[DFT (PBE)] IrCuAl2 (space group P4/mmm): atomic volume = 13.6 Å^3/atom
[PET-MAD-S 1.6 (machine-learned potential)] TiCd (space group P4/nmm): atomic volume = 18.9 Å^3/atom [observed: volume = 18.88 Å³/atom (diffraction)]